First-principles data

TlReO$_{4}$ (thallous perrhenate) [I4$_{1}$/a] | HSE06+D3 | average volume per atom 19.1 Å^3/atom; vs expt.: TlReO4 (P21/c): volume = 18.22 Å³/atom (diffraction)
H$_{2}$Rh$_{3}$Sc [R3m] | DFT-r2SCAN | average volume per atom 11.0 Å^3/atom